{"formula": "orthorhombic ClGaTe", "sg": "Pnnm", "xc": "r²SCAN+rVV10", "volume [Å³ per atom]": 28.7, "experimental value": "volume = 28.80 Å³/atom (diffraction)"}
{"formula": "orthorhombic AgCu2Y2", "sg": "Cmmm", "xc": "r²SCAN+rVV10", "volume [Å³ per atom]": 20.1}
{"formula": "Mg4PtCu", "sg": "I422", "xc": "DFT-r2SCAN", "volume [Å³ per atom]": 18.1}
{"formula": "Mn5Ge", "sg": "Cmmm", "xc": "DFT-r2SCAN", "volume [Å³ per atom]": 13.9}
{"formula": "tetragonal AsIn4Sb3", "sg": "I-42m", "xc": "HSEsol", "volume [Å³ per atom]": 32.3}
{"formula": "C14 Laves phase Re2Y", "case": "nonmagnetic calculation", "xc": "DFT-r2SCAN", "volume [Å³ per atom]": 18.6}
{"formula": "Al32B", "sg": "Pm-3m", "case": "no spin", "xc": "DFT-r2SCAN", "volume [Å³ per atom]": 15.8}
{"formula": "BiCrO3", "sg": "C2/c", "xc": "r²SCAN+rVV10", "volume [Å³ per atom]": 11.7, "experimental value": "volume = 11.77 Å³/atom (50 K, diffraction)"}
{"formula": "LaZn11", "sg": "I41/amd", "xc": "DFT-r2SCAN", "volume [Å³ per atom]": 15.8}
{"formula": "orthorhombic AsN3Zn2", "sg": "Cmc21", "xc": "r²SCAN+rVV10", "volume [Å³ per atom]": 11.4}
{"formula": "tetragonal Ca47CrO16Sn16", "sg": "I4/mmm", "xc": "DFT-r2SCAN", "volume [Å³ per atom]": 22.2}
{"formula": "orthorhombic Cd4S3Se", "sg": "Pmn21", "xc": "HSE06+D3", "volume [Å³ per atom]": 25.3}
{"formula": "Mg3Nb6O11", "sg": "P-3m1", "xc": "DFT-r2SCAN", "volume [Å³ per atom]": 11.8, "experimental value": "volume = 11.80 Å³/atom (diffraction)"}
{"formula": "rhombohedral La2N", "sg": "R-3m", "xc": "DFT-r2SCAN", "volume [Å³ per atom]": 26.6}
{"formula": "Sr6CaHf(BO3)6", "sg": "R-3", "xc": "DFT-r2SCAN", "volume [Å³ per atom]": 12.7}
{"formula": "Zr3TiCu2", "sg": "Fd-3m", "xc": "DFT-r2SCAN", "volume [Å³ per atom]": 18.1}
{"formula": "monoclinic HgIn2Se3", "sg": "C2/m", "xc": "r²SCAN+rVV10", "volume [Å³ per atom]": 31.2}
{"formula": "cubic Ag7Br48Cs16LiNd8", "sg": "Fm-3m", "xc": "HSEsol", "volume [Å³ per atom]": 36.0}
{"formula": "monoclinic Bi3S6Sb", "sg": "P21/m", "xc": "DFT-r2SCAN", "volume [Å³ per atom]": 26.9}
{"formula": "cubic Bi8Ni7VY8", "sg": "F-43m", "xc": "DFT-r2SCAN", "volume [Å³ per atom]": 22.9}
{"formula": "orthorhombic Bi2In2La5", "sg": "Cmce", "xc": "DFT-r2SCAN", "volume [Å³ per atom]": 34.8}
{"formula": "tetragonal AgPS", "sg": "I-4", "xc": "r²SCAN+rVV10", "volume [Å³ per atom]": 22.9}
{"formula": "tetragonal SSe3Zn4", "sg": "I-42m", "xc": "DFT-HSE06", "volume [Å³ per atom]": 22.3}
{"formula": "orthorhombic Ta24TiW7", "sg": "Fmmm", "xc": "DFT-r2SCAN", "volume [Å³ per atom]": 17.5}
{"formula": "monoclinic Ba2O5S", "sg": "C2/m", "xc": "DFT-r2SCAN", "volume [Å³ per atom]": 17.7}
{"formula": "monoclinic AuGe2O48Si21", "sg": "C2", "xc": "DFT-r2SCAN", "volume [Å³ per atom]": 13.1}
{"formula": "NaCu7P8N16", "sg": "I-4", "xc": "B3LYP", "volume [Å³ per atom]": 10.0}
{"formula": "trigonal Bi4GeTe7", "sg": "P-3m1", "xc": "optB86b-vdW", "volume [Å³ per atom]": 33.3}
{"formula": "trigonal Cu5S4", "sg": "P-3m1", "xc": "r²SCAN+rVV10", "volume [Å³ per atom]": 16.2}
{"formula": "monoclinic AlSe3Y", "sg": "Pm", "xc": "DFT-r2SCAN", "volume [Å³ per atom]": 28.4}
{"formula": "orthorhombic Br5Rb2Sb", "sg": "Pnma", "xc": "r²SCAN+rVV10", "volume [Å³ per atom]": 36.0}
{"formula": "monoclinic In3Mo15Se19", "sg": "P21/m", "xc": "DFT-r2SCAN", "volume [Å³ per atom]": 22.6}